Calculated properties

## Co1 Mn1 Si1 [P6₃/mmc, No. 194]
DFT-PBEsol results
average volume per atom: 10.9 Å3/atom
observed: Co1 Mn1 Si1 (Pnma): volume 12.27 Å³/atom (diffraction)

## Pt4 W1 [I4/m, No. 87]
r2SCAN-L results
computed VBM–CBM gap: 0.00 eV

## Ge1 Sb1 Ti6 [Amm2, No. 38], 1 + 1 superlattice
DFT-r2SCAN results
mean bond length at the Ge site for 12-fold coordination: 2.873 Å

## Ni2AsSe2, sheet, two layers, turned 180°, Se over As
DFT (LDA) results
DOS within ~0.2 eV of EF: 0.562 states/eV per atom

## BaCaAg4 [Pmma], 2 + 2 superlattice
DFT-PBEsol results
DOS within ~0.4 eV of EF: 0.432 states/eV per atom

## AgInSe₂ (silver indium selenide) [R3m, No. 160]
DFT-HSE06 results
computed VBM–CBM gap: 0.00 eV
observed: AgInSe2 (chalcopyrite, I-42d): band gap 1.24 eV (300 K)

## C1 Ca6 Mg2 N1 [P4/mmm, No. 123], 1 + 1 superlattice
LAK results
remark: doubtful: it includes the strain energy of another functional's geometry
E_f: -0.14 eV per atom

## Hf1 Rh3 Zr2 [Immm, No. 71]
vdW-DF2 results
computed VBM–CBM gap: 0.00 eV

## ordered Si₀.₅Sn₀.₂₅Ge₀.₂₅ [P4̄m2, No. 115], 3 + 3 superlattice
DFT-r2SCAN results
G_Hill: 50.67 GPa
VRH Young's modulus: 123.4 GPa
VRH Poisson's ratio: 0.217
Vickers hardness HV from an empirical formula: 7.652 GPa
speed of sound (longitudinal, polycrystalline): 5.744 km/s
vt (polycrystal): 3.451 km/s

## Ga2SnBi2 [I4/mmm]
PBEsol+D3 results
E_f: 0.06 eV per atom

## Ca2 Cu1 Ge2 Ni3 [P3m1, No. 156]
DFT-HSE06 results
DOS within ~0.4 eV of EF: 0.384 states/eV per atom

## Ba1 La1 Lu1 O2 [Pmmn, No. 59], 2 + 2 superlattice
DFT-PBEsol results
E_f: -2.27 eV per atom

## Pb1 Pd1 Y2 [P2₁/m, No. 11]
DFT-r2SCAN results
unit-cell parameter a: 6.145 Å
unit cell dimension b: 4.427 Å
lattice constant c: 8.119 Å
density ρ: 7.899 g/cc
average distance from each atom to its closest neighbor: 2.959 Å
interaxial angle β in the conventional cell: 110.7 degrees

## CoGe₂ (cobalt digermanide) [I4/mcm, No. 140]
DFT-HSE06 results
computed VBM–CBM gap: 0.00 eV
observed: CoGe2 (phase not stated): band gap 0 eV (metallic, no gap)

## Zn4SSeTe2 [I-4]
DFT-HSE06 results
average volume per atom: 25.0 Å3/atom

## Cu3Au-type PtNi₃
DFT (LDA) results
DOS within ~0.4 eV of EF: 1.589 states/eV per atom
spin polarization P close to the Fermi level: -39.17 %
largest local magnetic moment (spin contribution): 0.605 μB
E_MAE (easy axis > 0): 0.000 meV per atom
Ku: 0.000 MJ/m³
M_orb for the most magnetic atomic species: 0.018 μB

## Br2 H1 Sc1 [P6₃/mmc, No. 194]
HSEsol results
computed VBM–CBM gap: 3.44 eV

## Cu2 Mo1 Ni3 Pd2 [Pm, No. 6], 2 + 2 superlattice
DFT-r2SCAN results
computed VBM–CBM gap: 0.00 eV

## Mn1 Pt1 S2 Se2 [Cm, No. 8], 1 + 1 superlattice
HSE03 results
largest local magnetic moment (spin contribution): 3.681 μB

## Ge1 Nb6 Sb1 [P4̄m2, No. 115], 2 + 2 superlattice
DFT-PBEsol results
computed VBM–CBM gap: 0.00 eV

## Cu1 Ge1 Li1 Se3 [P1, No. 1], 2 + 2 superlattice
DFT-PBEsol results
density ρ: 4.752 g/cc
average distance from each atom to its closest neighbor: 2.387 Å
unit-cell parameter a: 6.804 Å
unit cell dimension b: 6.882 Å
lattice constant c: 13.32 Å
mean bond length at the Cu site for 4-fold coordination: 2.398 Å

## Ag1 Au1 Pd1 Se1 [C2/m, No. 12], 2 + 2 superlattice
DFT-r2SCAN results
density ρ: 10.80 g/cc
average distance from each atom to its closest neighbor: 2.536 Å
unit-cell parameter a: 5.715 Å
unit cell dimension b: 8.955 Å
lattice constant c: 11.79 Å
interaxial angle β in the conventional cell: 90.05 degrees

## In3Ga3As2Sb4 [C222], 1 + 1 superlattice
DFT-HSE06 results
computed VBM–CBM gap: 0.00 eV

## Fe2Pt3Co [P4/mmm]
DFT-r2SCAN results
density ρ: 15.24 g/cc
average distance from each atom to its closest neighbor: 2.671 Å
unit-cell parameter a: 2.712 Å
lattice constant c: 11.20 Å
mean bond length at the Co site for 12-fold coordination: 2.677 Å

## Fe2 Mn1 Si1 [P4/mmm, No. 123]
DFT-PBEsol results
net magnetization: 1.36 μ_B/atom
observed: Fe2 Mn1 Si1 (Fm-3m): saturation moment per atom 0.65 μB (magnetization)

## MgAl2Se4 [P-42m]
PET-OMAD-S (machine-learned potential) results
stiffness matrix element C44: 21.66 GPa
VRH Poisson's ratio: 0.294
speed of sound (longitudinal, polycrystalline): 4.183 km/s
vt (polycrystal): 2.257 km/s
Debye temperature ΘD from the average sound velocity: 257.4 K

## Al1 Ta4 Ti1 W2 [P4/mmm, No. 123], 2 + 2 superlattice
r2SCAN+SOC results
DOS within ~0.4 eV of EF: 0.881 states/eV per atom

## YScN2 [P4/mmm], 1 + 1 superlattice
PET-OMat-S (machine-learned potential) results
average volume per atom: 13.2 Å3/atom

## SrCaAg2AsP [P-3m1], 2 + 2 superlattice
PET-OMAD-S (machine-learned potential) results
average volume per atom: 22.0 Å3/atom

## Au3 Ga1 Se4 [I4̄2m, No. 121]
DFT-PBEsol results
computed VBM–CBM gap: 0.00 eV

## Al1 Co2 Fe1 Ga1 Hf1 Ir2 [Pm, No. 6], 2 + 2 superlattice
DFT-r2SCAN results
DOS within ~0.4 eV of EF: 0.208 states/eV per atom
spin polarization P close to the Fermi level: 82.32 %
largest local magnetic moment (spin contribution): 3.212 μB

## Co2 Cu1 Ni2 Pt1 Si6 [Pm, No. 6], 1 + 1 superlattice
DFT-PBEsol results
E_f: -0.38 eV per atom